Calculated properties

HSEsol run on Pb4CaTe5 (space group No. 87) finished: onset of strong absorption (10 per μm) = 1.793 eV, reflectance at 589 nm = 57.77 %, refractive index at 589 nm = 6.430, extinction coefficient at 589 nm = 2.387, refractive index at 193 nm = 0.872, extinction coefficient at 193 nm = 1.574
DFT (r2SCAN) run on Pt2VS6 (space group No. 148), ↑↓↑↓ spin stacking of (0001) planes finished: largest spin moment on one atom = 1.392 μB
DFT (r2SCAN) run on Mg2BaSi2O7 (space group No. 15) finished: lattice constant a = 7.245 Å, lattice constant b = 12.69 Å, lattice constant c = 13.76 Å, density = 3.721 g/cm³, mean distance to the nearest neighbour = 1.771 Å, β of the conventional cell = 90.21 °; vs measured: a = 7.246, b = 12.714, c = 13.748 Å (on the paper's own axes)
DFT (PBEsol) run on Sn2CdNa6 (space group No. 12) finished: volume = 28.4 Å³/atom
PET-MAD-S 1.6 (machine-learned potential) run on SnIn4Se8 (space group No. 160) finished: volume = 27.3 Å³/atom
DFT (PBEsol) run on Ir6CrSc (space group No. 123) finished: energy of formation = -0.41 eV/atom
DFT (LDA) run on Cs3PoF (space group No. 221) finished: lowest optical phonon at the zone centre (negative if imaginary) = 40.68 cm⁻¹
DFT (r2SCAN) run on Au6TaSb (space group No. 123) finished: density of states within about 0.2 eV of the Fermi level = 0.701 states/eV per atom, elastic constant C11 = 149.7 GPa, elastic constant C12 = 126.5 GPa, elastic constant C13 = 117.7 GPa, elastic constant C33 = 132.1 GPa, elastic constant C44 = -4.73 GPa
MACE-MPA-0 (machine-learned potential) run on Al4Co6Rh3Ag3 (space group No. 8) finished: volume = 13.6 Å³/atom
r²SCANh run on ordered Li2Sn0.5Si0.5S3 (space group No. 1), under uniaxial strain of +1.5% in the [100] direction finished: onset of strong absorption (10 per μm) = 3.833 eV, reflectance at 589 nm = 13.87 %, refractive index at 589 nm = 2.187, extinction coefficient at 589 nm = 0.000, refractive index at 193 nm = 2.616, extinction coefficient at 193 nm = 1.145
MACE-MPA-0 (machine-learned potential) run on InAl3N2As2 (space group Cm), at 3 GPa (remark: doubtful: it relaxed to a cell whose proportions differ from the given one's by over 8%) finished: volume = 16.6 Å³/atom
DFT (PBEsol) run on Pd3Co3Pt2Ni2 (space group P4mm), on the lattice of Fe3Co3Pt2Ni2 finished: net moment = 0.58 μB/atom
DFT (r2SCAN) run on Cu5Ru6Co (space group No. 71) finished: density = 10.84 g/cm³, mean distance to the nearest neighbour = 2.540 Å, lattice constant a = 3.595 Å, lattice constant b = 7.732 Å, lattice constant c = 10.84 Å, mean distance from the Ru site to its 12 nearest neighbours = 2.612 Å
EAM (force field) run on Ni3CoFe (space group No. 63) (remark: without LO-TO splitting) finished: top optical phonon = 313 cm-1
HISS run on BiAgPd3Ni3 (space group No. 38), ferromagnetic finished: net moment = 0.36 μB/atom
DFT (r2SCAN) run on Zr2Si (space group I4/mcm), -1.2% uniaxial strain along [110] finished: lattice constant a = 6.602 Å, lattice constant c = 5.307 Å, density = 6.046 g/cm³, mean distance to the nearest neighbour = 2.765 Å, shortest distance from Zr to its first shell of neighbours = 2.810 Å, longest distance from Zr to its first shell of neighbours = 3.544 Å; vs measured: unstrained Zr2Si (C16, I4/mcm): density = 6 g/cm³; unstrained Zr2Si (tetragonal, I4/mcm): a = 6.609 Å
hybrid DFT (HSE06) run on ordered Sr0.5Ca0.5Sn0.5Ge0.5Se2 (space group No. 2) finished: energy of formation = -1.19 eV/atom
SOGGA run on InHgPSe (space group No. 160) finished: bulk modulus = 61 GPa
PET-OMAD-S (machine-learned potential) run on ordered Ta1.5Nb0.5O3 (space group No. 2), under uniaxial strain of -2.4% in the [100] direction finished: energy relative to the unstrained cell = 6.142 meV/atom, uniaxial stress, positive in tension = -5.995 GPa
hybrid DFT (HSE06) run on Al3Cu2NiZrSc2 (space group No. 38), ε_biax = +2.25% in the (100) plane finished: volume = 16.6 Å³/atom
CHGNet 0.3.0+D3(BJ) (machine-learned potential) run on ordered Sn0.5Ge0.5O2 (space group No. 65), ε_biax = +1.2% in the (100) plane finished: volume = 11.1 Å³/atom
GW (G₀W₀@HSE06) run on CO (space group Pnma), at 0.5 GPa (remark: doubtful: the result may owe much to the strain of another method's geometry) finished: median energy of the optical transitions = 17.25 eV
SevenNet-l3i5 (machine-learned potential) run on SnGaYSi (space group No. 123) finished: bulk modulus = 56 GPa
DFT (PBEsol) run on Al3PtW2 (space group No. 166) finished: density of states within about 0.2 eV of the Fermi level = 0.508 states/eV per atom
vdW-DF3-opt2 run on AgPd2RhMg4 (space group No. 166) finished: density of states within about 0.2 eV of the Fermi level = 0.418 states/eV per atom
hybrid DFT (HSE06) run on LiMgRbTe2 (space group No. 119) finished: mean electron mass = 0.22 m_e
DFT (PBEsol) run on Y4CuZn (space group P4/mmm) finished: density of states within about 0.2 eV of the Fermi level = 1.344 states/eV per atom
DFT (r2SCAN) run on RuSrO3 (space group No. 186), at 15 gigapascals finished: volume = 11.7 Å³/atom; vs measured: RuSrO3 (Pnma) at ambient pressure: volume = 12.08 Å³/atom (diffraction)
GLLB-SC run on SnTeS4 (space group No. 10), [100]–[010] shear strain: +4.5% finished: computed smallest direct gap = 1.768 eV
DFT (r2SCAN) run on Ga4SnS7 (space group No. 7), ε_biax = -1% in the (001) plane finished: lattice constant a = 7.230 Å, lattice constant b = 6.345 Å, lattice constant c = 12.54 Å, density = 3.738 g/cm³, mean distance to the nearest neighbour = 2.289 Å, shortest distance from Ga to its first shell of neighbours = 2.222 Å; vs measured: Ga4SnS7 (Pc): a = 7.269, b = 6.361, c = 12.408 Å (293 K, X-ray diffraction, on the paper's own axes); unstrained Ga4SnS7 (monoclinic, Pc): density = 3.757 g/cm³ (calculated from X-ray cell)
DFT (r2SCAN) run on CrHf2Si2 (space group No. 12), ↑↓↑↓ spin stacking of (010) planes finished: volume = 16.3 Å³/atom
MACE-MPA-0 (machine-learned potential) run on Zn2AuTi (space group No. 123) finished: lowest optical phonon at the zone centre (negative if imaginary) = 57.59 cm⁻¹